1. BrO₅ScZr₂ (#59): r²SCAN+D4 mean atomic volume 14 A^3/atom
2. tsumoite (bismuth monotelluride): vdW-DF-cx mean atomic volume 34 A^3/atom [experiment: volume = 33.89 Å³/atom (diffraction)]
3. CaSiS3 (Cmce): r²SCAN+rVV10 mean atomic volume 23 A^3/atom
4. 1T-nickel ditelluride (#164): r²SCAN+rVV10 mean atomic volume 23 A^3/atom [experiment: volume = 22.94 Å³/atom (diffraction)]
5. Na2AgAuF4 (P2/m): r²SCAN mean atomic volume 15 A^3/atom
6. cesium titanium molybdenum oxide (Cs₂TiMo₃O₁₂) (#146): BEEF-vdW mean atomic volume 16 A^3/atom
7. GeC (germanium carbide) (#166): r²SCAN mean atomic volume 12 A^3/atom
8. lithium chromium fluoride (LiCrF₄) (#65): r²SCAN mean atomic volume 11 A^3/atom
9. rubidium indium oxide (Rb₃InO₃) (#176): r²SCAN+rVV10 mean atomic volume 24 A^3/atom
10. ordered K₀.₅Li₀.₅O (#194): r²SCAN+rVV10 mean atomic volume 13 A^3/atom
11. Li₆NS (#164): r²SCAN mean atomic volume 15 A^3/atom
12. In4I3Cl (Pm): r²SCAN+rVV10 mean atomic volume 34 A^3/atom
13. tantalum ruthenium rhodium boride (Ta₃Ru₄Rh₂B₆) (#1): r²SCAN mean atomic volume 11 A^3/atom
14. sodium lithium telluride (NaLiTe) (#187): r²SCAN+rVV10 mean atomic volume 27 A^3/atom [experiment: NaLiTe (Pnma): volume = 25.07 Å³/atom (diffraction)]
15. intermetallic Mg₃Ag₂Sn₃ (#44): r²SCAN mean atomic volume 24 A^3/atom
16. In3PTe2 (R3m): r²SCAN mean atomic volume 33 A^3/atom